inverse Heusler Fe2CoSi(110) slab (space group F-43m, No. 216), 7.8-Å-thick slab / PBEsol / E_surf: 2.6 J/m^2
SnGe4 (space group I41/a), In substituting for Sn, 1 in 6 / rev-vdW-DF2 (remark: doubtful: it includes the strain energy of another functional's geometry) / substitution energy: 0.4 eV
Mn2CoO6, nanosheet / r²SCAN+rVV10 / EA: 7.6 eV
tetragonal EuCo2P2 (space group I4/mmm, No. 139) / PBEsol / density of states within about 0.2 eV of the Fermi energy: 1.092 states/eV per atom / electron spin polarization in an energy window around EF: 62.40 % / maximum site-projected spin moment: 6.582 Bohr magnetons
CrF5 (space group Pbcm), Cl substituting for F (site 3 of 4), 1 in 20 / TASK / calculated gap between the highest occupied and lowest unoccupied levels: 0.024 eV
MoSi2-type Ti2Pd, Mg substitutional on Pd, 1 of 9 replaced / N12 (remark: doubtful: it includes the strain energy of another functional's geometry) / substitution energy: 1.9 eV
tetragonal TaRu2Rh (space group P4/mmm, No. 123), neutral antisite Ru on the Rh sublattice, 32-atom supercell / r²SCAN+SOC / density of states within about 0.4 eV of the Fermi energy: 0.928 states/eV per atom
triclinic niobium oxydibromide (NbOBr2) (space group P-1, No. 2) / HSE06+D3(BJ) / calculated Eg: 1.8 eV
Pd2In3 (space group P-3m1) / OFR2 / density of states within about 0.4 eV of the Fermi energy: 0.278 states/eV per atom
tetragonal Tl2CdGeSe4 (space group I-42m, No. 121) / PBEsol / average volume per atom: 26 Å³ per atom
RaGaAs (space group P3m1), (11-20) surface, 13.1 Å film / PBEsol / E_surf: 0.4 J/m^2
Hf3Pd4Si4 (space group Immm), Ge substituting for Si (next to 6 Hf, 2 Pd and 1 Si), 25% Ge / HSE06 / density of states within about 0.4 eV of the Fermi energy: 0.220 states/eV per atom
α-trizinc divanadate, Zr substitutional on vanadium, 1 of 4 replaced / TM (remark: doubtful: the moment doesn't fit the electron count, so bands are partly filled on this k-mesh) / net spin magnetic moment per cell: 0.535 Bohr magnetons / maximum site-projected spin moment: 0.071 Bohr magnetons
monoclinic Ba6Sn3Al2In (space group Cm, No. 8) / r²SCAN / average volume per atom: 45 Å³ per atom
NiAs-type aluminum monophosphide(11-20) slab, 10.7-Å-thick slab / r²SCAN / workfunction: 5.7 eV
AuCoS2 (space group R-3m) / HSE06 / calculated Eg: 1.2 eV
W2B (space group I4/mcm), (101) surface, 3.6 Å film / AM05 / workfunction: 3.6 eV
Ti2Hf2MoC5 (space group R-3m), neutral Hf vacancy, 40-atom cell / r²SCAN / density of states within about 0.4 eV of the Fermi energy: 0.272 states/eV per atom
orthorhombic Ti2TaNbC4 (space group Pmmm, No. 47), N substitutional on C (next to 2 Ta and 4 Ti), 1 of 16 replaced / PBEsol / density of states within about 0.4 eV of the Fermi energy: 0.283 states/eV per atom
monoclinic Bi4Sb2Se4Te5 (space group Cm, No. 8), nanosheet, thickness 1 layer / LDA / cleavage energy: 0.3 J/m^2
Ca4Mg (space group I4/m), neutral Mg-on-Ca antisite, 25-atom cell, Ca-rich / SG4 (remark: doubtful: it includes the strain energy of another functional's geometry) / ΔEf: 0.3 eV
Bi2STeI2, neutral Bi vacancy (next to 3 I, 2 S and 1 Te) in a sheet, 36-atom supercell / AM05 / net spin magnetic moment per cell: 1 Bohr magnetons / maximum site-projected spin moment: 0.497 Bohr magnetons
monoclinic Zr8Pd5Pt3Sn2Ge2Si4 (space group Cm, No. 8) / HSE06 / effective mass of electrons: 0.62 m₀
orthorhombic LuPtAl (space group Pnma, No. 62), neutral Lu vacancy, relative to the pure elements, supercell of 24 atoms / PBEsol / ΔEf: 3.3 eV
chalcopyrite CdSiSb2, Ga substitutional on Si, 1 of 8 replaced / r²SCAN (remark: doubtful) / substitution energy: -0.4 eV
double perovskite LiLa2ReO6(010) slab, 8.5-Å-thick slab / HSE06 / calculated Eg: 1.5 eV
Mg2SiO4 (space group Cmc21), Cd substituting for Mg (4-fold site), 1 in 20 / r²SCANh / calculated largest energy gap near the Fermi level: 6.051 eV / calculated gap between the highest occupied and lowest unoccupied levels: 6.051 eV [measured: undoped Mg2SiO4 (Pnma): optical gap 8.4 eV (optical absorption and reflectivity)]
rhombohedral B2PSb(11-20) slab (space group R3m, No. 160), 3.5-Å-thick slab / LDA / IP: 5.5 eV
orthorhombic CoIn2Cu2 (space group Fmmm, No. 69) / PBEsol / average volume per atom: 16 Å³ per atom
trigonal Zr6CO2(10-10) slab (space group P-31m, No. 162), 14.6-Å-thick slab / r²SCAN+rVV10 (remark: doubtful: it includes the strain energy of another functional's geometry) / E_surf: 1.9 J/m^2
orthorhombic Rb2NiSb2(100) slab (space group Cmcm, No. 63), 14.7-Å-thick slab / LDA (remark: doubtful: it includes the strain energy of another functional's geometry) / E_surf: 0.3 J/m^2
rhombohedral ScIn3GaN5(11-20) slab (space group R3m, No. 160), 3.4-Å-thick slab / HISS / calculated Eg: 2.6 eV